At the PBE level, ordered ScIn₀.₅Ga₀.₅O₃ (No. 148) (R-3 site ordering, fraction of unlike pairs = 100%) (remark: doubtful: it includes the strain energy of another functional's geometry) shows an energy relative to the ordered R3 structure of 7.908 meV/atom.
According to revTPSS, ordered In₀.₄Al₀.₆P₀.₈As₀.₂ (No. 160) has a hole conductivity effective mass (directional harmonic mean) of 0.273 mₑ.
At the r2SCAN level, Pb₂S₆TiV (No. 25) shows a magnetization M of 0.10 μB/atom.
According to r2SCAN+rVV10, As₄SSb₂Te₈ (No. 12) has an E_f of -0.03 eV atom⁻¹.
According to PBEsol, ordered Hf₀.₂₅Zr₀.₅Ti₀.₂₅O₂ (No. 35) ((001) in-plane biaxial strain of -4.5%, no out-of-plane cell relaxation) has a hole conductivity effective mass (directional harmonic mean) of 1.857 mₑ, an elastic strain energy of 80.48 meV/atom and an average of the two in-plane principal stresses (tension taken as positive) of -25.89 GPa.
At the r2SCAN level, ordered PtNi₃Ge₀.₅Si₁.₅ (No. 6) (remark: doubtful: the average over energy may be far from the value at the Fermi level itself, and can even change the other way) shows an electronic density of states near the Fermi level (within about 0.4 eV) of 0.357 states/eV per atom.
According to r2SCAN, anti-Ruddlesden–Popper As₂Ca₄O (No. 139) (remark: without LO-TO splitting) has a top zone-centre optical mode of 430 1/cm.
At the WC level, Ba₄O₈SnZr (No. 12) (remark: doubtful) shows a hole conductivity effective mass (directional harmonic mean) of 1.792 mₑ.
According to vdW-DF-cx, LiS₆Ti₃ (No. 164) has an electronic density of states near the Fermi level (within about 0.2 eV) of 0.353 states/eV per atom.
At the GFN1-xTB (tight binding) level, Si2CGe (P-4m2) (-1% biaxial strain in the (001) plane) shows an electronic density of states near the Fermi level (within about 0.2 eV) of 0.122 states/eV per atom, an elastic strain energy of 2.252 meV/atom and an average of the two in-plane principal stresses (tension taken as positive) of -2.094 GPa.
At the r2SCAN level, CoLaMn₆O₁₂ (No. 12) shows a magnetization M of 1.20 μB/atom.
At the r2SCAN level, Co₃GeSi₂Ti₃ (No. 189) shows an E_f of -0.67 eV atom⁻¹.
At the optB86b-vdW level, Nb₂Zr₇ (No. 187) (constrained to the Ti₇Nb₂ lattice) shows an electronic density of states near the Fermi level (within about 0.2 eV) of 1.069 states/eV per atom.
According to MACE-MPA-0 (machine-learned potential), AlSiTi₃ (No. 221) has a lowest zone-center optical phonon frequency (negative if imaginary) of -145.5 1/cm.
At the SevenNet-0 (machine-learned potential) level, Pb2ZrSnO6 (Cm) (remark: without LO-TO splitting) shows a top zone-centre optical mode of 734 1/cm.
According to SCAN, nickel orthotellurate (No. 146) has a maximum site-projected spin moment of 1.664 μB. Experiment gives it an ordered moment of 2.03 μB (for Ni, neutron powder diffraction).
According to PBE, hcp iridium (No. 194) has an electronic density of states near the Fermi level (within about 0.2 eV) of 1.243 states/eV per atom and a structural energy difference ΔE relative to the fcc phase of 78.21 meV/atom.
According to PBEsol, ordered MgS₀.₅Se₀.₅ (No. 166) ((11-20) in-plane biaxial strain of +2.4%, no out-of-plane cell relaxation) has a hole conductivity effective mass (directional harmonic mean) of 0.386 mₑ, an elastic strain energy of 11.07 meV/atom and an average of the two in-plane principal stresses (tension taken as positive) of 3.731 GPa.
According to PBEsol, potassium yttrium tetrafluoride (No. 166) (remark: without LO-TO splitting) has a top zone-centre optical mode of 450 1/cm.
At the GLLB-SC level, O₁₀Ta₃V (No. 6) ((001) biaxial strain, ε = +1.6%) (remark: doubtful) shows a hole conductivity effective mass (directional harmonic mean) of 3.326 mₑ.
According to SevenNet-l3i5 (machine-learned potential), SnGe (P63mc) has a total-energy difference E − E_F222 of -147.7 meV/atom.
At the PBEsol level, AgAl₃Cu (No. 156) shows a lattice constant a of 4.229 angstrom, a unit cell dimension c of 15.50 angstrom, a mass per unit volume of 5.237 g/cm³, an avg. NN distance rNN of 2.501 angstrom, a shortest Al–neighbor distance in the first coordination shell of 2.430 angstrom and a distance from Al to its farthest first-shell neighbor of 3.228 angstrom.
According to RPBE, lead metastannate (No. 221) (external pressure of 10 GPa) has a volume of 13.8 Å3/atom. In experiments on PbSnO3 (Fd-3m) at ambient pressure, the volume is 15.39 Å³/atom (diffraction).
According to AM05, C40 niobium disilicide (-1.5% [1-100] uniaxial strain) has an electronic density of states near the Fermi level (within about 0.2 eV) of 0.399 states/eV per atom.
According to PBEsol, TiPbCSn (Pmm2) (on the lattice of TiMoCSn) has an electronic density of states near the Fermi level (within about 0.2 eV) of 0.765 states/eV per atom, a spin polarization near the Fermi level of -14.80 % and a maximum site-projected spin moment of 0.706 μB.
According to PBEsol, Ca₃SeSi (No. 74) has a lowest zone-center optical phonon frequency (negative if imaginary) of -65.44 1/cm.
According to PBEsol, Ag₂As₃CsIn₂ (No. 115) ((001) biaxial strain, ε = +0.75%) has a volume of 26.3 Å3/atom.
According to PBEsol, Fe3GaC (Pm-3m) has a magnetization M of 0.63 μB/atom.
At the r2SCAN level, LaPt₂Rh₂Sm (No. 44) ((001) biaxial strain, ε = -1.5%) shows a calculated bandgap energy of 0.00 eV.
At the TPSS level, ordered In₀.₅GaAl₀.₅O₃ (No. 8) shows a calculated bandgap energy of 1.76 eV.
At the HSE06@PBE level, InGaSSe (P3m1) shows a calculated Eg^dir of 1.211 eV.
According to r2SCAN, magnesium germanium nitride (No. 166) ((0001) biaxial strain, ε = +1%) has a mean high-frequency relative permittivity of 5.900, an isotropically averaged refractive index n(λ → ∞) of 2.429 and a linear birefringence (e-ray index minus o-ray index) of -0.220.